Computed values

When FeCoAs (F-43m) is calculated with DFT-r2SCAN (remark: doubtful), the density of states within about 0.2 eV of the Fermi level is 1.112 states/eV per atom, the mean Fermi velocity is 2.269 10⁵ m/s, the spin polarisation near the Fermi level is -49.52 % and the largest spin moment on one atom is 2.248 μB.
When AgNaIn2Te4 (Fmm2) is calculated with DFT-HSE06, the theoretical band gap is 1.1 eV.
We ran DFT-PBEsol on CaScSn6 (P4/mmm) and found that its energy of formation is -0.4 eV/atom.
When InZnY2 (Amm2) is calculated with MS2 (remark: doubtful: it includes the strain energy of another functional's geometry), the energy of formation is -0.4 eV/atom.
When V2Nb2Si3 (C2/m) is calculated with MACE-MPA-0 (machine-learned potential) (remark: without LO-TO splitting), the top optical phonon is 335 cm-1.
When Pt3Pd3Rh2 (C222) is calculated with DFT-r2SCAN, the density of states within about 0.2 eV of the Fermi level is 1.823 states/eV per atom.
We ran DFT-HSE06 on Pb2NbIrO6 (Fm-3m) and found that its theoretical smallest direct gap is 2.086 eV.
When Al3MnZr3Si2 (P-62m) is calculated with DFT-PBEsol, the energy of formation is -0.6 eV/atom.
We ran MACE-MPA-0 (machine-learned potential) on VHfTi2N4 (R3m) (biaxially strained by -3% in the (0001) plane) and found that its volume is 10 Å³/atom.
When AlAgSiS4 (C2) is calculated with DFT-HSE06, the volume is 22 Å³/atom.
We ran DFT-r2SCAN on PtCo4Nb (F-43m) (remark: doubtful) and found that its Poisson's ratio (Hill average) is 0.337, its longitudinal speed of sound in a polycrystal is 5.374 km/s, its transverse speed of sound in a polycrystal is 2.666 km/s and its elastic Debye temperature is 383.0 K.
We ran DFT-HSE06 on monoclinic Cu2SiS3 and found that its theoretical band gap is 2.5 eV. Experimentally, it has a band gap of 2.56 eV (powder).
When SnSiO4 (P312) (P312 ordering, 12% unlike pairs) is calculated with rigid-ion Morse (force field), the volume is 20 Å³/atom.
We ran DFT-r2SCAN on Ga2InB2As5 (Imm2) and found that its volume is 20 Å³/atom.
When CaTiH4 (R-3m) is calculated with optB88-vdW, the volume is 9 Å³/atom.
We ran GAM on AuCuCs2Cl6 (I4/mmm) (remark: doubtful) and found that its static permittivity is 14.